Computed values

Task: estimate the WC result for tetragonal ordered Ba0.5Ca0.5ZrO3 (space group P4/mmm, No. 123) (remark: doubtful).
Answer: hole eff. mass (directional harmonic avg.) 1.235 m₀

Task: estimate the PBE result for CoSO4 (space group Cmcm) (at 3 GPa).
Answer: lowest q = 0 optical phonon frequency ν_opt (minus sign if imaginary) 108.5 cm-1

Experimentally, ScH2 (Fm-3m) has a formation enthalpy of -48 kcal/mol (from dissociation pressures).
Task: estimate the r2SCAN result for fluorite-type ScH2 (space group Fm-3m).
Answer: formation energy -0.8 eV atom⁻¹

Q: What does r2SCAN give for L10 TiGa (+1.2% axial strain in the [001] direction)?
A: The lowest q = 0 optical phonon frequency ν_opt (minus sign if imaginary) is 197.9 cm-1.

Experimentally, WSe2 (2H, P63/mmc) has a C44 of 18.6 GPa (few layers, 300 K, Raman spectroscopy with linear chain analysis).
Q: What does PET-MAD-S 1.6+D3(BJ) (machine-learned potential) give for 2H-WSe2 (space group P6_3/mmc, No. 194)?
A: The elastic stiffness coefficient c44 is 3.73 GPa and the Poisson's ratio from the Hill-averaged bulk and shear moduli is 0.255.

Q: What does r2SCAN give for anatase-type SnO2 (remark: doubtful)?
A: The hole eff. mass (directional harmonic avg.) is 3.366 m₀.

When unstrained Cs (Im-3m) is measured, the volume is 110.45 Å³/atom (5 K, diffraction).
Task: estimate the r2SCAN result for bcc Cs (-0.8% axial strain in the [001] direction) (remark: doubtful).
Answer: mean atomic volume 122 Å^3/atom

Q: What does PBE+D3(BJ) give for trigonal ordered SnS1.5Se0.5 (space group P3m1, No. 156) (at 1 GPa)?
A: The calculated band gap is 0.6 eV.